Calculated properties

| compound | space group | case | functional | remark | result | experiment |
|---|---|---|---|---|---|---|
| lead chloride | - | nanosheet | HSE | - | calculated smallest direct gap 4.731 eV | - |
| InGa<sub>4</sub>AlSb<sub>6</sub> | P3m1, No. 156 | - | MACE-MPA-0 (machine-learned potential) | without LO-TO splitting | highest zone-center phonon 291 cm-1 | - |
| BaPbHf2O6 | P4/mmm | +1.5% biaxial strain in the (110) plane | GGA-PBEsol | doubtful | hole mass (harmonic mean over directions) 1.512 m_e | - |
| Mo<sub>2</sub>Se<sub>3</sub>Te | P3m1, No. 156 | -1.2% biaxial strain in the (0001) plane | PBE+D3(BJ) | - | volume 20 Å³/atom | - |
| AuAlO<sub>2</sub> | R-3m, No. 166 | - | GGA-PBE | - | elastic constant C13 91.88 GPa; elastic constant C33 447.6 GPa; elastic constant C44 35.65 GPa; Poisson's ratio (Hill average) 0.317; longitudinal speed of sound in a polycrystal 5.391 km/s; transverse speed of sound in a polycrystal 2.792 km/s | - |
| AgGaSSe | Cm, No. 8 | on the lattice of InGaSSe | r2SCAN+D3(BJ) | - | calculated band gap 0.0 eV | AgGaSSe (alloy, I-42d): band gap 2.33 eV (nanostructure, UV-vis absorption edge extrapolation) |
| fcc copper | - | - | GFN1-xTB (tight binding) | - | shear modulus (Hill average) 18.67 GPa; Young's modulus (Hill average) 51.55 GPa; elastic constant C11 87.10 GPa; elastic constant C12 64.51 GPa; elastic constant C44 26.13 GPa; Poisson's ratio (Hill average) 0.381 | shear modulus 45.5 GPa (polycrystal, 293 K), Young's modulus 129.8 GPa (298 K, OFHC grade), C11 168 GPa (fcc, single crystal, 298 K), C12 123 GPa (fcc, single crystal, 298 K), C44 75.7 GPa (single crystal, 298 K), Poisson's ratio 0.36 (298 K) |
| cubic SrTiO3 | Pm-3m | - | PET-OMAD-S (machine-learned potential) | - | lowest optical phonon at the zone centre (negative if imaginary) -63.15 cm⁻¹ | - |
| TaNb<sub>2</sub>VO<sub>10</sub> | Amm2, No. 38 | - | GGA-PBEsol | - | formation energy -2.6 eV/atom | - |
| NbBi<sub>2</sub>O<sub>6</sub> | Pbca, No. 61 | at 5 GPa | r2SCAN+D3(BJ)-ATM+SOC | - | calculated band gap 0.0 eV | - |
| VSnSe<sub>4</sub> | - | nanosheet, -1% uniaxial strain in its plane, at right angles to a shortest lattice vector | SevenNet-l3i5 (machine-learned potential) | - | energy relative to the unstrained cell 0.483 meV/atom; uniaxial stress, positive in tension -0.400 N/m | - |
| WMo3O12 | Pm | +1% biaxial strain in the (001) plane | DFT-LDA | - | electron effective mass 1.05 m_e | - |
| LaOs3Pb2 | P6/mmm | at 3 GPa | GGA-PBEsol | - | volume 20 Å³/atom | - |
| Al<sub>3</sub>V<sub>3</sub>N<sub>8</sub> | P-6, No. 174 | - | DFT-LDA | - | bulk modulus 175 GPa | - |
| Ta2VMoP4 | Pm | - | GGA-PBE | - | density of states within about 0.2 eV of the Fermi level 0.388 states/eV per atom | - |
| Na<sub>9</sub>Ga<sub>4</sub> | Cmcm, No. 63 | at 3 GPa | rSCAN | doubtful | density of states within about 0.4 eV of the Fermi level 0.351 states/eV per atom | - |
| CsGeBrI<sub>2</sub> | P4/mmm, No. 123 | - | r²SCAN | - | volume 40 Å³/atom | - |
| TiSe2 | P-3m1 | on the lattice of SnSe2 | PBE+D3(BJ) | doubtful | density of states within about 0.2 eV of the Fermi level 0.300 states/eV per atom | - |
| MgZnO<sub>2</sub> | R-3m, No. 166 | -1.5% biaxial strain in the (0001) plane, other dimensions held | HSE06@PBE | - | calculated band gap 5.0 eV | MgZnO2 (alloy, P63mc): band gap 4.5 eV (film) |
| PtReSe<sub>4</sub> | P3m1, No. 156 | - | rev-vdW-DF2 | - | magnetic moment 0.2 μB/atom | - |
| hexagonal MnNiGe | P6<sub>3</sub>/mmc, No. 194 | +3% uniaxial strain along [1-100] | r²SCAN | - | density of states within about 0.2 eV of the Fermi level 0.559 states/eV per atom; spin polarisation near the Fermi level -43.98 %; largest spin moment on one atom 3.624 μB | - |
| Hf<sub>3</sub>Nb<sub>3</sub>Al<sub>2</sub>C<sub>4</sub> | P-3m1, No. 164 | +0.75% uniaxial strain along [0001] | GGA-PBE | - | calculated band gap 0.0 eV | - |
| yttrium orthoaluminate | R-3c, No. 167 | - | GGA-PBEsol | - | calculated band gap 5.1 eV | - |
| Mg<sub>3</sub>CdO<sub>4</sub> | Pm-3m, No. 221 | - | GGA-PBE | without LO-TO splitting | highest zone-center phonon 552 cm-1 | - |